Simulation summary

Task: estimate the r2SCAN result for tetragonal CdCl2F2Rb2 (I4/mmm) (remark: without LO-TO splitting).
Answer: highest phonon wavenumber at q = 0 (without LO–TO splitting) 316 cm-1

Task: estimate the LDA (VWN) result for trigonal Al2LaScSi2 (P-3m1).
Answer: theoretical E_g 0.00 eV

Q: What does PET-MAD-S 1.6 (machine-learned potential) give for rhombohedral AgAl4ScSe8 (R3m)?
A: The enthalpy of formation is -1.03 eV atom⁻¹.

Task: estimate the r2SCAN result for dolomite-type B2BaO6Ti (remark: doubtful).
Answer: mean κ_lat (T = 300 K) 2.713 W/(m K), κ_lat ⊥ c at 300 K 3.593 W/(m K), phonon thermal conductivity along the c-axis at 300 K 0.954 W/(m K) and lattice thermal conductivity (κ_xx + κ_yy + κ_zz)/3 at 300 K with one isotope per element 2.733 W/(m K)

Q: What does r2SCAN+D3(BJ) give for Sn2SSeTe2 (P3m1) (-2% biaxial strain in the (0001) plane)?
A: The lowest Γ-point phonon frequency excluding acoustic modes (imaginary reported as negative) is 22.33 cm-1.

Q: What does AFQMC give for tetragonal LiNaO4S (I-4)?
A: The cohesive energy is 4.393 eV atom⁻¹.

Q: What does LDA give for tetragonal Ba2Ga (I4/mcm)?
A: The enthalpy of formation is -0.22 eV atom⁻¹.

Q: What does HSE06 give for tetragonal ordered Hg0.5Zn0.5Te (I-42d) (under an applied pressure of 3 GPa) (remark: without LO-TO splitting)?
A: The highest phonon wavenumber at q = 0 (without LO–TO splitting) is 198 cm-1.

Task: estimate the HSE06 result for rhombohedral ordered CdS0.5Se0.5 (R3m) (-1.5% (0001) biaxial strain).
Answer: theoretical E_g 1.62 eV

Task: estimate the PBEsol result for tetragonal BiO4V (I41/a) (with the lattice vectors of InVO4).
Answer: lowest Γ-point phonon frequency excluding acoustic modes (imaginary reported as negative) 72.35 cm-1

Task: estimate the HSE06 result for orthorhombic AgBa6Pt (Amm2).
Answer: lowest Γ-point phonon frequency excluding acoustic modes (imaginary reported as negative) -26.32 cm-1

Task: estimate the HSE06 result for tetragonal BaMgSi3 (I-4m2).
Answer: elastic stiffness constant C33 59.84 GPa, elastic stiffness constant C44 12.86 GPa, Voigt-Reuss-Hill Poisson ratio ν_VRH 0.371, polycrystalline longitudinal elastic wave velocity v_l 4.405 km/s, transverse wave speed c_T in a polycrystalline solid 1.994 km/s and Debye temperature (elastic) 237.9 K

Task: estimate the r2SCAN+D3(BJ) result for ε-InSe (P-6m2) (under uniaxial strain of +1.5% in the [11-20] direction) (remark: without LO-TO splitting).
Answer: highest phonon wavenumber at q = 0 (without LO–TO splitting) 227 cm-1
When unstrained InSe (P-6m2) is measured, the highest zone-centre phonon is 226 cm⁻¹ (Raman scattering).

Task: estimate the HSE06 result for rhombohedral AtBa2CsO6 (R-3).
Answer: lowest Γ-point phonon frequency excluding acoustic modes (imaginary reported as negative) 63.38 cm-1

Q: What does PBEsol give for CaC2-type BaO2 (under uniaxial strain of +1.5% in the [001] direction)?
A: The static relative permittivity is 16.5.
As measured, unstrained BaO2 (I4/mmm) has a static permittivity of 10.7 (298 K, at 2 MHz).

Task: estimate the PBEsol result for rhombohedral Pb4SSe2Te (R3m).
Answer: cell volume per atom 28.9 Å^3/atom